Calculated properties

| Compound | Symmetry | Case | experimental value | Functional | Remark | Result |
|---|---|---|---|---|---|---|
| SnPb₂Se₂Te | P-3m1, #164 | (10-10) in-plane biaxial strain of +4.5% | - | SevenNet-0 (machine-learned potential) | - | lowest optical phonon at the zone centre (negative if imaginary) -60.68 cm⁻¹ |
| V₅Ge | Cmmm, #65 | pressurized to 15 GPa | - | r²SCAN+D3(BJ)-ATM | - | density of states within about 0.2 eV of the Fermi level 0.771 states/eV per atom |
| Ga₂InSb₃ | C222₁, #20 | - | - | r2SCAN | - | lowest optical phonon at the zone centre (negative if imaginary) 44.82 cm⁻¹; mean lattice thermal conductivity at 300 K 13.97 W/(m K); mean lattice thermal conductivity at 300 K with a single isotope of each element 14.09 W/(m K) |
| GaInCdSiO₆ | R3, #146 | - | - | HSE06 | - | highest zone-centre vibration of the computed cell 734.4 cm⁻¹; energy of mixing from CdIn2SiO6 and CdGa2SiO6 in the R3 structure -22.30 meV/atom |
| Li2SrPbP2 | P-3m1 | - | - | PBEsol | - | volume 20.7 Å³/atom |
| CuAgTiZr | P4mm, #99 | - | - | HSE06 | - | calculated band gap 0.00 eV |
| Sc3AlN4 | Pm-3m | +4.5% biaxial strain in the (001) plane | - | r2SCAN | - | volume 11.5 Å³/atom |
| Zn₃Be₂Se₃Te₂ | R3m, #160 | - | - | r2SCAN | without LO-TO splitting | top optical phonon 525 cm-1 |
| CuPdTi₂ | P4/mmm, #123 | - | - | MACE-MPA-0 (machine-learned potential) | doubtful: it relaxed to a cell whose proportions differ from the given one's by over 8% | elastic constant C11 138.4 GPa; elastic constant C12 151.1 GPa; elastic constant C13 113.9 GPa; elastic constant C33 132.8 GPa; elastic constant C44 56.87 GPa |
| Mg₂Ca₂SiGe | Pmc2₁, #26 | keeping the Sr₂Mg₂SiGe lattice | - | HSE06 | - | calculated band gap 0.37 eV |
| AlAuYLi | F-43m, #216 | - | - | r2SCAN | - | energy of formation -0.69 eV/atom |
| ZrKF₅ | Immm, #71 | -1.5% biaxial (001) strain at constant perpendicular cell length | - | r2SCAN | - | lowest optical phonon at the zone centre (negative if imaginary) 13.87 cm⁻¹; mean electronic relative permittivity 1.891; long-wavelength refractive index (mean over directions) 1.375 |
| cubic TiS₂ | Fd-3m, #227 | - | TiS2 (P-3m1): bulk modulus 45.9 GPa (by x-ray diffraction under pressure) | PET-OMAD-S (machine-learned potential) | - | bulk modulus 49 GPa |
| Ga4NP2Sb | P3m1 | +2% uniaxial strain along [1-100] | - | r²SCAN+rVV10 | - | density of states within about 0.2 eV of the Fermi level 0.089 states/eV per atom |
| Ni₅Pt | P-6m2, #187 | +1.5% biaxial (0001) strain at constant perpendicular cell length | - | HSE06 | doubtful | lowest optical phonon at the zone centre (negative if imaginary) 43.49 cm⁻¹ |
| AlCsF₄ | P4/mmm, #123 | - | - | r2SCAN | without LO-TO splitting | top optical phonon 694 cm-1 |
| Ca4SnP | P4/mmm | - | - | PET-MAD-S 1.6 (machine-learned potential) | - | elastic constant C44 11.31 GPa; Poisson's ratio (Hill average) 0.284; longitudinal speed of sound in a polycrystal 4.669 km/s; transverse speed of sound in a polycrystal 2.565 km/s; elastic Debye temperature 270.8 K |
| BaSrW2O8 | I-4m2 | - | - | HSE06+BSE | - | binding energy of the lowest direct exciton 2.093 eV; energy of the lowest bright exciton 4.487 eV; refractive index at 589 nm with excitons 1.826 |
| AgLuRb₂Cl₆ | Fm-3m, #225 | - | - | CHGNet 0.3.0 (machine-learned potential) | without LO-TO splitting | top optical phonon 269 cm-1 |
| YRbSTe | R3m, #160 | - | - | LAK | - | hole mass (harmonic mean over directions) 0.488 m_e |
| PbRhNb | F-43m, #216 | - | - | PBEsol | - | volume 19.9 Å³/atom |
| RuLaBa₂O₆ | R-3, #148 | +2% [0001] uniaxial strain | - | PET-OMat-S+D3(BJ) (machine-learned potential) | not the ground state | lowest optical phonon at the zone centre (negative if imaginary) -46.83 cm⁻¹ |
| Mo₅Ti₂Ta | I4/mmm, #139 | - | - | r2SCAN | - | lowest optical phonon at the zone centre (negative if imaginary) 126.1 cm⁻¹ |
| Co₄AgTa | F-43m, #216 | keeping the TaRhCo₄ lattice | - | r2SCAN | doubtful; without LO-TO splitting | top optical phonon 369 cm-1 |